Calculated properties

| Compound | Space group | System | experimental value | Functional | Volume per atom [Å3/atom] |
|---|---|---|---|---|---|
| PbMgC2O6 | R-3, #148 | - | - | PET-OMat-S (machine-learned potential) | 12.1 |
| Nb3VFe4Sb4 | P-43m | - | - | r2SCAN | 17.0 |
| MgLa2SiO6 | I4/m, #87 | - | - | PBEsol+D3(BJ) | 10.7 |
| Sc2TiRh3 | P4/mmm, #123 | - | - | LDA | 15.2 |
| NaGaO2 | I-42d, #122 | - | NaGaO2 (Pna21): volume = 13.12 Å³/atom (diffraction) | PET-OMat-S (machine-learned potential) | 13.5 |
| BeInAlSe3S | P1, #1 | - | - | mBEEF | 23.8 |
| Pt2Si | I4/mmm, #139 | ε_[001] = +2%, uniaxial | unstrained Pt2Si (I4/mmm): volume = 15.49 Å³/atom (diffraction) | r2SCAN | 15.6 |
| InGaSe2I2 | Cm, #8 | +0.75% (010) biaxial strain | - | PET-OMat-S+D3(BJ) (machine-learned potential) | 32.9 |
| TiHfSb | I4mm, #107 | - | - | PBEsol | 19.4 |
| ZrPt2Se4Te2 | P-3m1, #164 | - | - | rVV10 | 25.0 |
| ZnSe | P3m1, #156 | +3% (0001) biaxial strain | unstrained ZnSe (F-43m): volume = 22.55 Å³/atom (diffraction) | PBEsol | 23.3 |
| SrCa2F6 | P-31m, #162 | - | - | r2SCAN+D3(BJ) | 16.6 |
| La2InCuSi2 | P-6m2, #187 | - | - | r2SCAN | 23.7 |
| Cd5SeTe4 | R3m, #160 | -3% (0001) biaxial strain | - | HSE06 | 32.8 |
| MgCu2SiS4 | I-42m, #121 | - | MgCu2SiS4 (Pmn21): volume = 18.83 Å³/atom (293 K, diffraction) | PET-OMAD-S (machine-learned potential) | 18.2 |
| Nb2Sn | Fmmm, #69 | - | - | optB88-vdW | 19.7 |